DFT results

## As2GaP3Sb4 (Cm)
PET-MAD-S 1.6 (machine-learned potential) results
wavenumber of the lowest-lying optical phonon at the Brillouin zone centre (negative if imaginary): 28.37 cm⁻¹

## CoGaNi2 (P4/mmm), biaxial ε_∥ = -3%, (001) plane
TM results
electronic density of states near the Fermi level (within about 0.2 eV): 0.884 states/eV per atom
average Fermi velocity: 2.311 10⁵ m/s
spin polarisation near the Fermi level: -66.20 %
largest local spin magnetic moment μ_spin: 1.247 μ_B
energy difference ΔE with respect to the unstrained lattice: 11.48 meV per atom
mean biaxial stress (tension positive): -3.538 GPa

## Ba2O9SrTi3 (Cm)
PBEsol results
electron effective mass: 0.77 m0

## C6H9N3S2 (P21)
DD-r2SCANH results
computed E_g^dir: 4.014 eV

## CuPd2Sn (P4/mmm)
r2SCAN+rVV10 results
electronic density of states near the Fermi level (within about 0.2 eV): 0.373 states/eV per atom
average Fermi velocity: 7.245 10⁵ m/s

## CsIBr (Cm), Cm order with 25% unlike pairs
PBEsol results
formation enthalpy: -1.3 eV atom⁻¹

## Ga2O3 (C2/m)
r2SCAN results
electron effective mass: 0.26 m0
experiment: Ga2O3 (beta, monoclinic, C2/m): electron mass 0.28 m_e

## LaRbS2 (R-3m)
PBEsol results
bulk modulus: 41 GPa

## Al3Se2Te2 (C2/m), biaxial ε_∥ = -0.75%, (100) plane
WC results
atomic volume: 23 Å³ per atom

## ZrPtS4 (P2/m), +2% biaxial strain in the (100) plane
PBE0@PBE results
computed energy band gap: 1.9 eV

## Cl2GeY2 (R-3m)
vdW-DF3-opt2 results
remark: doubtful: the gap is so narrow that the bands may be crossed or inverted
computed energy band gap: 0.0 eV

## AsBeCs4P (R3m)
PBEsol results
electron effective mass: 0.30 m0

## AlGa4InP6 (Pmm2), uniaxial strain ∥ [001]: +3%, transverse dimensions constant
r2SCAN results
directionally averaged hole effective mass (harmonic mean): 0.244 m0
energy difference ΔE with respect to the unstrained lattice: 7.531 meV per atom
uniaxial tensile stress (negative in compression): 3.895 GPa

## Cu3P (Pm-3m)
evGW0@PBEsol results
computed E_g^dir: 0.986 eV

## CSi7 (R-3m)
vdW-DF2 results
remark: doubtful: it includes the strain energy of another functional's geometry
formation enthalpy: 0.4 eV atom⁻¹

## FeZn13 (C2/m), -1.2% biaxial strain in the (001) plane
PBEsol results
atomic volume: 14 Å³ per atom
experiment: unstrained FeZn13 (C2/m): volume 14.66 Å³/atom (293 K, diffraction)

## B4Mn (Immm)
optB88-vdW results
electronic density of states near the Fermi level (within about 0.2 eV): 0.158 states/eV per atom
spin polarisation near the Fermi level: -16.74 %
largest local spin magnetic moment μ_spin: 0.558 μ_B

## MnNa2Se4Si (P-4), biaxial ε_∥ = +1%, (100) plane
r2SCAN results
atomic volume: 27 Å³ per atom

## CrN3NbV (I4mm)
r2SCAN results
magnetic moment: 0.7 μ_B/atom

## AuCr3 (Pm-3n)
PBEsol results
remark: without LO-TO splitting
highest-frequency Γ mode without LO–TO splitting: 254 cm⁻¹

## AgCrI6Rb2 (P-3m1), collinear AFM, moments changing sign from one (10-10) plane to the next
HSE06 results
largest local spin magnetic moment μ_spin: 3.257 μ_B

## NaO5PZr (C2/c)
DD-r2SCANH results
strong-absorption edge at α = 10 × 10⁴ cm⁻¹: 7.901 eV
R(589 nm): 6.103 %
index of refraction at 589 nm: 1.656
extinction coefficient k at 589 nm: 0.000
index of refraction at 193 nm: 1.855
extinction coefficient k at 193 nm: 0.000

## CrPt9Ag2 (P4/mmm)
r2SCAN results
remark: doubtful
arithmetic mean of the Voigt and Reuss shear moduli: 67.46 GPa
E_VRH: 184.0 GPa
elastic stiffness c11: 289.3 GPa
elastic stiffness c12: 196.8 GPa
elastic stiffness c13: 191.3 GPa
elastic stiffness c33: 290.8 GPa

## BaIr2Tl5 (Immm), at a pressure of 4.5 GPa
r2SCAN results
atomic volume: 24 Å³ per atom